Computed values

cubic LaYCu6Ga4Rh4O24 in P23, no. 195 by DFT-r2SCAN → formation energy -1.52 eV per atom
cubic cadmium titanium selenide (Cd30TiSe32) in P-43m, no. 215 by r²SCAN+rVV10 → volume 28.3 Å³ per atom
trigonal TiRhZn intermetallic in P-3m1, no. 164, (11-20) surface plane by RPA, on RPBE's structures → adsorption energy of CO in the RPA -1.63 eV
ThGeO4 in I41/amd by DFT-r2SCAN → electronic permittivity by r2SCAN 3.73
NdIrIn in P-62m by DFT-r2SCAN → density 11.11 g/cm³, energy above competing phases -6 meV/atom, states at Fermi level 0.76 per eV per atom
rhombohedral Ti4C3N in R-3m, no. 166 by DFT-r2SCAN → density 5.03 g/cm³, energy above competing phases 6 meV/atom, cohesive energy 7.04 eV/atom, states at Fermi level 0.18 per eV per atom
triclinic BaMg3Al2Si2O10F2 in P-1, no. 2 by DFT-HSE06 → theoretical band gap 7.01 eV
Sc2Ni12P7 in P-6 by DFT-r2SCAN → formation energy -0.80 eV per atom
orthorhombic hafnium nickel boride (HfNiB2) in Cmcm, no. 63, compare: mixture by DFT (LDA) → theoretical band gap in LDA 0.00 eV
La3IrIn4 in I4/mcm by DFT-r2SCAN → density 7.92 g/cm³, energy above competing phases 167 meV/atom, cohesive energy 4.13 eV/atom, states at Fermi level 0.87 per eV per atom
Sr3Ca(O2)4 in P4/mmm, (001) surface by DFT-r2SCAN → surface energy 0.29 J/m²
Hf3Pt3CuInSn2 in Imm2, (010) surface by DFT-r2SCAN → work function 4.13 eV
orthorhombic Ag2MgSeI2 in Cmc2_1, no. 36 by DFT-r2SCAN → net magnetic moment 0.00 μB per atom
L12 Pt3Cu by DFT-r2SCAN → volume 14.4 Å³ per atom
monoclinic Cu7Zr16N16Se12 in Pm, no. 6 by PET-MAD corrected by r²SCAN, by classical dynamics → activation energy of Cu's diffusion in the perfect crystal, in dynamics under a potential corrected by DFT 0.17 eV, log tracer diffusion coefficient of Cu (or its upper limit) at 600 K in the perfect crystal -5.22 log₁₀ of cm²/s
tetragonal Bi2OS2 in P4/nmm, no. 129 by HSE06+D3 → volume 20.8 Å³ per atom
spinel HgAl2S4 by DFT-r2SCAN → net magnetic moment 0.00 μB per atom
Ba5BeTa24O66 in C2 by DFT-r2SCAN → volume 13.3 Å³ per atom
rocksalt scandium mononitride by DFT-PBEsol → theoretical band gap 0.00 eV [observed: band gap = 0.9 eV]
Mn2As in R-3m by DFT-r2SCAN → largest atomic moment 4.03 μB, magnetisation 0.00 T, size of the spin polarisation at Fermi level 0.00 %, lead of parallel spins over the best other order -234 meV per magnetic atom [observed: Mn2As (P4/nmm): ordered moment = 3.7 μB (for Mn, site I, neutron diffraction)]
Ti8O15 in P-1 by DFT-r2SCAN → volume 10.5 Å³ per atom [observed: volume = 10.52 Å³/atom (diffraction)]
trigonal yttrium gallium telluride (YGa3Te6) in P-31c, no. 163 by r²SCAN+rVV10 → theoretical band gap 1.02 eV
Ga3O4F in Pnnm by DFT-r2SCAN → shear modulus 47 GPa, Young's modulus 124 GPa
monoclinic TiSi39C40 in Pm, no. 6 by DFT-r2SCAN → bulk modulus 225 GPa
orthorhombic aluminum tungsten oxide (Al2WO6) in Pbcn, no. 60, element: W by PBEsol+U+V (U and V by linear response) → largest moment of an atom by PBEsol+U+V 0.00 μB
orthorhombic scandium titanium oxide (ScTi2O5) in Cmcm, no. 63 by DFT-r2SCAN → net magnetic moment 0.00 μB per atom
Ac3O4 in P-3m1, (01-12) surface by DFT-PBEsol → surface energy 0.65 J/m²
Ba7SrPb6Ti2O24 in R3 by DFT-HSE06 → volume 14.6 Å³ per atom
AgHg2GaTe4 in I-42m by HSE06+D3 → theoretical band gap 0.73 eV
orthorhombic praseodymium zirconium sulfide (Pr2ZrS5) in Pnma, no. 62, (011) surface plane by the study of adsorption in HSE06 (starting from r²SCAN+rVV10's structures) → adsorption energy of CO by HSE06 -0.37 eV
HgCdBe2Te4 in I-4 by DFT-r2SCAN → shear modulus 25 GPa, Young's modulus 63 GPa
monoclinic rubidium scandium sulfide (Rb3Sc8S12) in C2/m, no. 12, (13-3) surface plane by DFT-r2SCAN → surface energy 0.43 J/m²